Relaxed structures from a DFT study of SiGe (F-43m) with Be on 1.56% of the Si sites (3.7×10²⁰ cm⁻³); ordered alloy, periodic array of neutral dopants, at the undoped r2SCAN lattice

They can include metastable forms, forms that only their symmetry keeps from distorting, and reference structures, such as a clean host or a free molecule. Many lattices were held, and may come from another functional.

A doped cell (1 Be, 64 Ge and 63 Si atoms), relaxed in r2SCAN on the undoped crystal's lattice:
128
Lattice="0 11.0936 11.0936 11.0936 0 11.0936 11.0936 11.0936 0" pbc="T T T"
Ge -0.002 0.001 0.001
Ge 2.772 2.772 -0.001
Ge 8.321 8.322 -0.001
Si 1.381 1.392 1.392
Si 4.159 4.161 1.386
Si 6.933 6.935 1.386
Si 9.701 9.713 1.392
Ge 2.772 -0.001 2.772
Ge 5.546 2.773 2.773
Ge 2.77 5.546 2.775
Ge 8.321 5.547 2.773
Ge 5.548 8.324 2.775
Ge 11.095 8.322 2.772
Si 4.159 1.386 4.161
Si 1.376 4.16 4.16
Si 6.933 4.16 4.16
Si 4.159 6.935 4.159
Si 9.708 6.935 4.161
Si 6.933 9.718 4.16
Si 12.48 9.707 4.164
Si 9.679 12.508 4.19
Ge 2.77 2.775 5.546
Ge 8.321 2.773 5.547
Ge 5.546 5.547 5.547
Ge 2.772 8.322 5.548
Ge 8.319 8.324 5.546
Ge 11.086 11.101 5.539
Si 6.933 1.386 6.935
Si 4.159 4.159 6.935
Si 9.708 4.161 6.935
Si 1.381 6.928 6.928
Si 6.934 6.935 6.935
Si 12.486 6.933 6.933
Si 4.166 9.713 6.928
Si 9.707 9.712 6.933
Si 15.254 9.702 6.933
Si 6.963 12.508 6.906
Si 12.475 12.48 6.933
Si 9.679 15.224 6.906
Ge 8.321 -0.001 8.322
Ge 5.548 2.775 8.324
Ge 11.095 2.772 8.322
Ge 2.772 5.548 8.322
Ge 8.319 5.546 8.324
Ge -0.002 8.319 8.319
Ge 5.546 8.322 8.322
Ge 11.092 8.319 8.319
Ge 2.775 11.095 8.319
Ge 8.313 11.101 8.313
Ge 13.868 11.095 8.319
Ge 11.086 13.874 8.313
Si 9.701 1.392 9.713
Si 6.933 4.16 9.718
Si 12.48 4.164 9.707
Si 4.166 6.928 9.713
Si 9.707 6.933 9.712
Si 15.254 6.933 9.702
Si 1.387 9.707 9.707
Si 6.937 9.707 9.707
Si 12.48 9.707 9.707
Si 18.023 9.707 9.707
Si 4.166 12.486 9.701
Si 9.707 12.48 9.702
Si 15.254 12.48 9.712
Si 12.48 15.25 9.707
Si 6.933 15.254 9.696
Si 9.701 18.022 9.701
Ge 11.086 5.539 11.101
Ge 2.775 8.319 11.095
Ge 8.313 8.313 11.101
Ge 13.868 8.319 11.095
Ge 5.546 11.092 11.092
Ge 11.092 11.095 11.095
Ge 16.648 11.101 11.101
Ge 8.319 13.868 11.09
Ge 13.874 13.874 11.101
Ge 19.412 13.869 11.114
Ge 5.548 16.639 11.09
Ge 11.095 16.642 11.092
Ge 16.642 16.638 11.114
Si 9.679 4.19 12.508
Si 6.963 6.906 12.508
Si 12.475 6.933 12.48
Si 4.166 9.701 12.486
Si 9.707 9.702 12.48
Si 15.254 9.712 12.48
Si 6.934 12.479 12.479
Si 12.486 12.48 12.48
Si 17.997 12.508 12.508
Si 15.282 15.224 12.508
Si 9.708 15.253 12.479
Si 12.486 18.022 12.486
Ge 11.086 8.313 13.874
Ge 8.319 11.09 13.868
Ge 13.874 11.101 13.874
Ge 19.412 11.114 13.869
Ge 11.097 13.868 13.868
Ge 22.167 13.869 13.869
Ge 13.887 16.638 13.869
Ge 16.642 19.393 13.869
Ge 16.726 13.952 13.952
Ge 19.328 16.555 13.952
Si 9.679 6.906 15.224
Si 12.48 9.707 15.25
Si 15.282 12.508 15.224
Si 6.933 9.696 15.254
Si 9.708 12.479 15.253
Si 12.491 15.254 15.254
Be 18.027 15.254 15.254
Si 15.282 17.999 15.283
Ge 5.548 11.09 16.639
Ge 11.095 11.092 16.642
Ge 16.642 11.114 16.638
Ge 13.887 13.869 16.638
Ge 19.328 13.952 16.555
Ge 11.097 16.639 16.639
Ge 16.726 16.555 16.555
Ge 22.167 16.638 16.638
Ge 13.874 19.407 16.633
Ge 19.412 19.393 16.638
Si 9.701 9.701 18.022
Si 12.486 12.486 18.022
Si 15.282 15.283 17.999
Si 17.997 17.999 17.999
Ge 16.642 13.869 19.393
Ge 13.874 16.633 19.407
Ge 19.412 16.638 19.393
Ge 16.648 19.407 19.407
